DFT results

Crystal	Space group	System	Functional	Remark	Result	measured
ordered Sn₀.₅Ge₀.₅	P3m1, No. 156	-	WC	-	near-Fermi-level density of states (DOS, window half-width ≈ 0.2 eV) 0.122 states/eV per atom	-
W₃MoSe₄Te₄	Pmm2, No. 25	-3% uniaxial strain along [001]	PBE+D3(BJ)	-	volume 21.7 Å3/atom	-
titanium nitride	-	+0.8% uniaxial strain along [001]	MEAM (force field)	-	volume 9.6 Å3/atom	unstrained TiN (Fm-3m): volume 9.49 Å³/atom (diffraction)
boron phosphide	P6₃/mmc, No. 194	-0.5% uniaxial strain along [1-100]	rev-vdW-DF2	-	volume 15.8 Å3/atom	unstrained BP (F-43m): volume 11.68 Å³/atom (diffraction)
HfNbCSi	R3m, No. 160	-	PET-OMat-S (machine-learned potential)	-	B0 167 GPa	-
IrCo₃GeSi₃	R3, No. 146	at 1.5 GPa	DFT (PBEsol)	-	volume 11.5 Å3/atom	-
indium	I4̄3d, No. 220	-	DFT-LDA	-	near-Fermi-level density of states (DOS, window half-width ≈ 0.2 eV) 0.529 states/eV per atom	-
ordered Cd₀.₅Zn₀.₅Te	Cm, No. 8	+3% biaxial strain in the (001) plane, other dimensions held	GLLB-SC	-	harmonic average of the effective mass of holes over crystal directions 0.238 mₑ	-
Sc₂In	P6₃/mmc, No. 194	-	PW91	doubtful: it includes the strain energy of another functional's geometry	formation energy per atom -0.39 eV per atom	-
zinc selenide	P6₃mc, No. 186	on the lattice of ZnS	HSE06@PBE	-	calculated direct gap Eg,dir 2.922 eV	unstrained ZnSe (F-43m): band gap 2.7 eV (bulk)
PdAg₂ZnAl₄	Amm2, No. 38	+1.6% biaxial strain in the (010) plane	DFT (PBEsol)	-	volume 15.9 Å3/atom	-
ordered Zn₀.₅Hg₀.₅S	P4̄m2, No. 115	-	GW (G0W0@PBE)	-	calculated band gap 1.14 eV	-
SrC₂N₂S₂	C2/c, No. 15	-	HSEsol	-	calculated direct gap Eg,dir 4.938 eV	-
La₃TaO₇	Cmmm, No. 65	+1% biaxial strain in the (001) plane, other dimensions held	DFT (PBE)	-	⟨dNN⟩ 2.186 Å; minimum first-shell distance around Ta 1.984 Å; largest Ta–ligand distance in the first coordination shell 2.032 Å	-
B1 hafnium carbide	-	-3% uniaxial strain along [001]	DFT (PBE)	-	wavenumber of the lowest-lying optical phonon at the Brillouin zone centre (negative if imaginary) 408.4 cm⁻¹	-
Y₂InGaS₆	P6̄m2, No. 187	at 3 GPa	r2SCAN meta-GGA	-	volume 22.9 Å3/atom	-
strontium hexaboride	Pm3̄m, No. 221	-	CHGNet 0.3.0 (machine-learned potential)	-	volume 10.6 Å3/atom	-
neodymium hexaboride	Pm3̄m, No. 221	-	r2SCAN meta-GGA	-	volume 10.1 Å3/atom	volume 10.05 Å³/atom (diffraction)
NaSbTe₂	R3̄m, No. 166	on the lattice of AgSbTe2	DFT (PBEsol)	-	⟨dNN⟩ 2.996 Å; ⟨d⟩ from the Na site to its 6 NNs 3.003 Å	-
vanadium dioxide	I4/mmm, No. 139	spins ferromagnetic	DFT (PBE)	-	volume 23.6 Å3/atom	VO2 (P21/c): volume 9.84 Å³/atom (diffraction)
Cs₂Te₃	Cmc2₁, No. 36	-	r2SCAN meta-GGA	-	harmonic average of the effective mass of holes over crystal directions 1.253 mₑ	-
Fe₃CoNi₂	C2/m, No. 12	+3% biaxial strain in the (001) plane	DFT (PBE)	-	largest Ni–ligand distance in the first coordination shell 2.596 Å; strain along the (001) plane normal -3.670 %	-
LuAP	I4/mcm, No. 140	-	WC	-	calculated direct gap Eg,dir 4.018 eV	-
Co₂NiSi₆	P3̄m1, No. 164	+2.4% biaxial strain in the (11-20) plane	DFT (PBE)	doubtful	total energy per atom referenced to zero strain 13.57 meV/atom	-